[r2SCAN0] trigonal Mg2SeTe (P3m1): calculated Eg^dir = 3.618 eV
[LC-ωPBE] YScAl2N4 (P4mm): calculated Eg^dir = 6.121 eV
[HSE] orthorhombic B4NAs3 (Amm2): calculated Eg^dir = 0.342 eV
[HSEsol] orthorhombic AlB2N3 (Imm2), uniaxially strained by -0.5% along [010]: calculated Eg^dir = 4.681 eV
[HSE06@PBE] rock-salt CsF (Fm-3m): calculated Eg^dir = 7.727 eV
[r²SCAN] tetragonal perovskite KNbO3, uniaxially strained by +1% along [001]: calculated Eg^dir = 2.930 eV
[GW (G₀W₀@r2SCAN)] Li2Ba2ZrS5 (C2/m), -1% biaxial strain in the (001) plane: calculated Eg^dir = 2.705 eV
[GFN1-xTB (tight binding)] wurtzite BN: calculated Eg^dir = 9.659 eV; vs experiment: BN (hexagonal layered, P63/mmc): smallest direct gap = 6.36 eV (film, 300 K, photocurrent excitation spectroscopy)
[B3LYP] cubic Ca2AuAs (Fm-3m): calculated Eg^dir = 0.967 eV
[HSE] cubic AlNbO4 (F-43m): calculated Eg^dir = 6.604 eV
[RS-DDH] cotunnite HfO2 (Pnma), -2.4% biaxial strain in the (001) plane: calculated Eg^dir = 5.080 eV; vs experiment: unstrained HfO2 (monoclinic, P21/c): smallest direct gap = 5.61 eV (powder, 300 K, diffuse reflectance)
[GGA-PBEsol] monoclinic CsHS3 (P21): calculated Eg^dir = 1.896 eV
[LAK] GaAl4Sb5 (I-4): calculated Eg^dir = 1.917 eV; vs experiment: Al0.8Ga0.2Sb (alloy, F-43m): band gap = 1.49 eV (300 K, cast ingot, p-type 8.6e17 to 2.8e18 cm-3, optical)
[r²SCAN] hexagonal KO (P-6m2): calculated Eg^dir = 2.775 eV
[HISS+SOC] Ca4GeS5 (I4), on the lattice of Ca4GeSe5: calculated Eg^dir = 3.987 eV
[HSE] rhombohedral Ga3YN4 (R3m): calculated Eg^dir = 2.526 eV
[rev-vdW-DF2] trigonal Cd4Pb2SSe5 (P3m1): calculated Eg^dir = 0.949 eV
[r2SCAN+D4] orthorhombic SeO2 (Pmc21), +3% strain along [010], no Poisson relaxation: calculated Eg^dir = 4.508 eV
[DD-RSH-CAM] tetragonal Mg2CdZn2S5 (I-4m2), under biaxial strain of +3% in the (001) plane: calculated Eg^dir = 3.966 eV
[LDA (VWN)] rhombohedral SnI2 (R-3m): calculated Eg^dir = 1.614 eV; vs experiment: SnI2 (layered 2H-PbI2 type (1T) monolayer, P-3m1): band gap = 2.94 eV (monolayer, film, scanning tunnelling spectroscopy)
[r²SCAN] trigonal InGa2N3 (P3m1), under biaxial strain of -1.2% in the (0001) plane: calculated Eg^dir = 0.782 eV
[HISS] vacancy-ordered double perovskite Cs2HfBr6, in the Cs2HfCl6 lattice: calculated Eg^dir = 4.856 eV
[HSE] monoclinic YAgSe2 (P2/m), in the YAgS2 lattice: calculated Eg^dir = 2.267 eV
[AM05] hexagonal CsRbY2O4 (P-6m2): calculated Eg^dir = 3.289 eV